Within r2SCAN+rVV10, InLiTeSe (I2_12_12_1) is found to have a total magnetic moment per atom of 0.00 Bohr magnetons per atom. Within DD-r2SCANH with spin-orbit coupling, CaCeAs2O8 (I-4m2) is found to have a smallest vertical gap relative to the band gap Eg, both from DD-r2SCANH of 0.04 eV. TaCeO4 (Cmc2_1) was studied in r2SCAN meta-GGA, where its mean atomic volume equals 13.6 Å^3/atom. As measured, TaCeO4 (P21/c) has a volume of 13.36 Å³/atom (diffraction). GaNbTiC (R-3m) was studied in r2SCAN meta-GGA, where its modulus of rigidity equals 100 GPa and its Young's modulus equals 250 GPa. Mn4CdLa3O12 (R-3c) was studied in r2SCAN+U, where its ΔHf equals -2.68 eV/atom. Within r2SCAN+U+rVV10, CrKCl3 (C2/c) is found to have a total magnetic moment per atom of 0.80 Bohr magnetons per atom. Cr3K2As3 (Pm) was studied in r2SCAN meta-GGA, where its total magnetic moment per atom equals 0.00 Bohr magnetons per atom. IrNaK2O6 (Fm-3m) was studied in r2SCAN meta-GGA, where its mean atomic volume equals 14.2 Å^3/atom. AlPNCl5 (P-1) was studied in r2SCAN+rVV10, where its mean atomic volume equals 25.8 Å^3/atom. FeMnCu2S4 (Pm) was studied in r2SCAN meta-GGA, where its ΔHf equals -0.59 eV/atom. Within r2SCAN meta-GGA, GaLiH4 (Pmn2_1) is found to have a mean atomic volume of 10.6 Å^3/atom. orthorhombic TlI was studied in HSE06 hybrid DFT, where its theoretical direct band gap equals 2.74 eV. As measured, it has a band gap of 2.79 eV.